First-principles data

Crystal	Symmetry	Case	Theory	Remark	Result	experiment
rock-salt CaSe	-	-	PBE0	-	unit-cell parameter a 5.945 Å	a = 5.912 Å
orthorhombic IrV	-	-	r2SCAN+D4	-	unit-cell parameter a 5.730 Å; b-axis lattice constant 6.706 Å; unit-cell edge length c 2.804 Å	a = 5.791, b = 6.756, c = 2.796 Å (diffraction, on the paper's own axes)
beta-Mo₂Bi₂O₉	-	-	LDA	the highest polar mode's	zone-center transverse-optic mode frequency ωTO 912 cm^-1	-
tetragonal FeTe	P4/nmm	-	AM05	-	cell volume per atom 21.8 Å³ per atom	FeTe (P63/mmc): volume = 17.67 Å³/atom (diffraction)
SnBaS₂	P2₁/c	on the r2SCAN+rVV10 structure	G0W0@r2SCAN	-	calculated smallest direct gap 2.97 eV	band gap = 2.4 eV (monoclinic)
colquiriite-type AlSrLiF₆	-	-	r2SCAN+D4	-	bulk modulus B0 67 GPa	-
L12 Pd₃Fe	Pm3̄m	-	optB86b-vdW	-	cell volume per atom 14.3 Å³ per atom	-
zinc-blende BP	F-43m	-	revTPSS	without LO-TO splitting	highest Γ-point phonon frequency 808 cm^-1	highest zone-centre phonon = 794 cm⁻¹ (zinc blende, 300 K, Raman scattering)
antifluorite K₂Se	-	-	vdW-DF-cx	-	unit-cell parameter a 7.655 Å	a = 7.692 Å (antifluorite)
karrooite (Ti₂MgO₅)	Cmcm	on the r2SCAN structure	r2SCAN with independent particles and HSE06's gap, where absorption reaches 1 per μm	by direct transitions alone, 0.14 eV above the indirect gap	calculated opt. band gap 4.62 eV	band gap = 3.6 eV (298 K)
cubic TiSrO₃	-	-	vdW-DF3-opt2	-	heat of formation -3.41 eV/atom	formation enthalpy = -1684 kJ/mol (cubic)
zircon-type VYO₄	-	on the r2SCAN structure	B3LYP	-	calculated smallest direct gap 4.78 eV	band gap = 3.8 eV (zircon, single crystal, optical absorption and reflectance)
InNaO₂	R3̄m	-	optB88-vdW	-	cell volume per atom 12.6 Å³ per atom	-
SrSeO4	P21/c	on the r2SCAN structure	G0W0@r2SCAN	-	calculated bandgap energy 7.40 eV	-
rock-salt RbH	-	-	BEEF-vdW	-	unit-cell parameter a 6.127 Å	a = 6.04 Å (NaCl type (B1))
zinc-blende HgSe	-	-	LAK	-	zone-center transverse-optic mode frequency ωTO 96.2 cm^-1	zone-centre TO phonon = 130 cm⁻¹
B27-TiB	-	-	HSEsol	-	magnetic moment 0.00 μ_B/atom	-
L12 Rh₃Ti	-	-	r2SCAN+D3	-	cell volume per atom 13.7 Å³ per atom	volume = 13.96 Å³/atom (diffraction)
WAl4	Cm	-	PET-OMat (a learned potential that was trained on PBE), at its own relaxed structure and not DFT's	-	cell volume per atom 16.1 Å³ per atom	-
ZnSe	-	-	vdW-DF2	-	C33 66.5 GPa; C44 31.8 GPa; C66 31.8 GPa	C44 = 39.84 GPa (cubic, single crystal, 300 K, ultrasonic)
B2 TlCl	-	-	SCAN	-	zone-center transverse-optic mode frequency ωTO 48.5 cm^-1	zone-centre TO phonon = 63 cm⁻¹ (infrared reflectivity oscillator fit)
bcc Fe	Im-3m	-	HSE06+D3	-	magnetic moment 2.85 μ_B/atom	saturation moment per atom = 2.221 μB (extrapolated to 0 K)
buetschliite (K₂CaC₂O₆)	-	-	revTPSS	-	effective isotropic shear modulus μ 22.6 GPa; tensile modulus (isotropic) 57.2 GPa; ν (polycrystalline) 0.269; C11 110 GPa; C12 29.9 GPa; C13 22.2 GPa	-
MoBr₃	Pmmn	-	PBE+D3	in its own antiferromagnetic order	magnetic moment 0.00 μ_B/atom	-